formula & space group & system & method & remark & average volume per atom [Å³/atom] & lab value \\
\hline
PbSrFeBiO6 & F-43m & at 6 GPa & CHGNet 0.3.0 (machine-learned potential) & not the ground state & 13.5 & - \\
bismuth(III) telluride (Bi$_{2}$Te$_{3}$) & No. 166 & - & DFT (LDA) & - & 32.8 & volume = 33.87 Å³/atom (diffraction) \\
4H-tin(IV) sulfide & - & - & PBE+D3(BJ) & - & 22.6 & - \\
Li$_{8}$GeO$_{6}$ & No. 185 & - & DFT-PBEsol & - & 9.3 & volume = 9.37 Å³/atom (diffraction) \\
AuCd & P63/mmc & - & DFT (LDA) & - & 20.7 & AuCd (Pm-3m): volume = 18.30 Å³/atom (diffraction) \\
wurtzite indium(III) nitride & - & -0.8% biaxial strain in the (0001) plane & PET-OMat-S (machine-learned potential) & - & 15.9 & unstrained InN (P63mc): volume = 15.39 Å³/atom (diffraction) \\
double perovskite Ba2FeMoO6 & Fm-3m & +1.5% uniaxial strain along [111] & DFT-PBEsol & - & 13.1 & unstrained Ba2FeMoO6 (Fm-3m): volume = 13.13 Å³/atom (diffraction) \\
4H-elemental silver & - & started as P63/mmc & DFT (r2SCAN) & - & 17.3 & volume = 18.04 Å³/atom (diffraction) \\
rock salt tin monoarsenide & No. 225 & - & DFT (LDA) & - & 22.7 & - \\
beta-dimolybdenum nitride & - & -1% biaxial strain in the (001) plane & DFT (r2SCAN) & - & 11.9 & unstrained Mo2N (I41/amd): volume = 11.76 Å³/atom (diffraction) \\
CuPt-ordered InGaAs$_{2}$ & No. 160 & - & PBE+D3(BJ) & - & 25.7 & - \\
layered hexagonal aluminium nitride & No. 194 & - & MACE-MPA-0 (machine-learned potential) & - & 9.9 & AlN (P63mc): volume = 10.43 Å³/atom (diffraction) \\
CsCl-type rubidium iodide & - & - & PET-OMAD-S (machine-learned potential) & - & 41.2 & RbI (Fm-3m): volume = 49.21 Å³/atom (diffraction) \\
Na$_{8}$Ti$_{3}$SnO$_{12}$ & No. 5 & at 8 GPa & DFT-PBEsol & - & 10.5 & - \\
sulphur (S) & No. 154 & - & DFT (r2SCAN) & - & 27.4 & S (Fddd): volume = 25.76 Å³/atom (298 K, diffraction) \\
La$_{2}$PbSnO$_{6}$ & No. 148 & - & PBE+U & - & 16.6 & - \\